We ran DFT (PBEsol) on Ag3AsS4 (No. 31) and found that its volume is 21.7 Å³/atom. As measured, Ag3AsS4 (Pmn21) has a volume of 22.33 Å³/atom (diffraction).

When Mg6CuSb (No. 38) is calculated with r2SCAN meta-GGA, the lattice constant a is 4.925 Å, the lattice constant b is 6.134 Å and the lattice constant c is 11.26 Å.